Calculated properties

B2 HfCo (space group Pm$\bar{3}$m) by PBE+D3 (remark: in its own antiferromagnetic order) -> magnetic moment 0.00 μB/atom
Ti$_2$SnC MAX phase by r2SCAN -> cohesive energy 5.84 eV per atom
L12 Pd$_3$Pb by PET-OMATPES (a learned potential that was trained on r2SCAN), at its own relaxed structure and not DFT's -> volume 16.9 Å³/atom [lab value: volume = 16.16 Å³/atom (diffraction)]
Zn$_3$As$_2$ (space group P4$_2$/nmc) by PBEsol -> volume 19.9 Å³/atom [lab value: volume = 20.33 Å³/atom (diffraction)]